DFT results

Compound, Space group, Functional, Result, expt.
orthorhombic LaEuNi₂O₆, Pmc2₁, PBE, density ρ 7.40 g cm⁻³; signed distance to the hull of all other phases (positive above) -14 meV atom⁻¹; cohesive energy per atom 5.43 eV per atom; N(EF) 0.83 per eV per atom, -
orthorhombic KGaO₂, Cmce, "the learned potential PET-MAD, at its own relaxed structure and not DFT's", V0 (MLIP-relaxed structure) 16.21 Å³ per atom; formation energy from a machine learning potential at its own optimized geometries -2.011 eV per atom; MLIP energy above competing phases (MLIP-relaxed structures) 44 meV atom⁻¹, KGaO2 (Pbca): volume = 15.07 Å³/atom (diffraction)
LaMn2AsF4, P3m1, r²SCAN+U, theoretical direct gap Eg^dir 1.75 eV, -
cubic PH₃, P2₁3, HSE06, theoretical band gap 5.47 eV, -
cubic TlPdCrF₆, F4̄3m, "the learned potential PET-OMATPES, at its own relaxed structure and not DFT's", V0 (MLIP-relaxed structure) 15.33 Å³ per atom; formation energy from a machine learning potential at its own optimized geometries -2.275 eV per atom; MLIP energy above competing phases (MLIP-relaxed structures) 46 meV atom⁻¹, -
LuFe4Sn, F-43m, r2SCAN, theoretical band gap 0.00 eV, -
ScAlSe3, R3m, HSE06, theoretical direct gap Eg^dir 2.16 eV, -
monoclinic GeO₂, P2/m, r²SCAN+rVV10, enthalpy of formation -1.78 eV per atom, GeO2 (phase not stated): formation enthalpy = -580 kJ/mol (298 K)
Pb2NiF6, I4/mmm, r2SCAN, net magnetization 0.00 μB per atom, -
HgAuTeI, Pbcm, r²SCAN+rVV10, net magnetization 0.00 μB per atom, -
tetragonal Pd₅In₆, P4/mmm, PBE, bulk modulus B0 98 GPa, -
SrCoO3, P42/mnm, r²SCAN+U, net magnetization 0.62 μB per atom, "SrCoO3 (cubic perovskite, Pm-3m): saturation moment per atom = 0.5 μB"
MgNiO2, P4/mmm, "r²SCAN+U+rVV10 fit to orders, mean field", mean-field T_N from exchange constants fitted to magnetic orderings 501 K, -
orthorhombic TbHf₃Ni₄, Pmm2, r2SCAN, shear elastic modulus 27 GPa; E-modulus 76 GPa, -
cubic GdPt₃, Pm3̄m, PBE, net magnetization 0.00 μB per atom, -
rhombohedral NiPtO₂, R3̄m, r2SCAN, enthalpy of formation -0.92 eV per atom, -
monoclinic CsTaB₂O₆, C2/m, r2SCAN, mean atomic volume 14.6 Å³ per atom, CsTaB2O6 (Pmn21): volume = 14.41 Å³/atom (diffraction)
orthorhombic ZnTe₂O₅, Pbcn, r2SCAN, density ρ 5.68 g cm⁻³; signed distance to the hull of all other phases (positive above) 25 meV atom⁻¹; cohesive energy per atom 3.74 eV per atom, -
trigonal Bi₂Sn₂Te₅, P3m1, r²SCAN+rVV10, density ρ 7.09 g cm⁻³; signed distance to the hull of all other phases (positive above) 13 meV atom⁻¹; cohesive energy per atom 2.99 eV per atom, -
orthorhombic CaLaTe₂, Pmmn, PBE, enthalpy of formation -1.59 eV per atom, -
K2La2MnTe5, Cm, r2SCAN, theoretical band gap 1.63 eV, -
hexagonal NbMoN₂, P6₃/mmc, PBE, shear elastic modulus 228 GPa; E-modulus 557 GPa, -
tetragonal Li₃NiGa₂, I4₁/amd, r2SCAN, theoretical band gap 0.00 eV, -
rhombohedral Sn₃PS₄Cl₃, R3, HSE06+D3, theoretical band gap 3.17 eV, -
orthorhombic LaZrO₂N, Pnma, r2SCAN, density ρ 6.51 g cm⁻³; signed distance to the hull of all other phases (positive above) 19 meV atom⁻¹; cohesive energy per atom 7.06 eV per atom, -
orthorhombic TaReCo, Imma, PBE, enthalpy of formation -0.19 eV per atom, -
ZrIn4, Cmmm, r2SCAN, enthalpy of formation -0.19 eV per atom, -
monoclinic ZnP₂O₆, P2₁, r2SCAN, ε_elec from r2SCAN 2.20, -
cubic K₂AgInF₆, Fm3̄m, r2SCAN, enthalpy of formation -2.58 eV per atom, -
monoclinic Zr₂V₃Si₄, P2₁/c, r2SCAN, enthalpy of formation -0.83 eV per atom, -
Hf9Re3PtSi, P63/mmc, "the learned potential PET-MAD, at its own relaxed structure and not DFT's", V0 (MLIP-relaxed structure) 19.28 Å³ per atom; formation energy from a machine learning potential at its own optimized geometries -0.518 eV per atom; MLIP energy above competing phases (MLIP-relaxed structures) 46 meV atom⁻¹, -
monoclinic Hf₂TeO₆, C2/c, r²SCAN+rVV10, net magnetization 0.00 μB per atom, -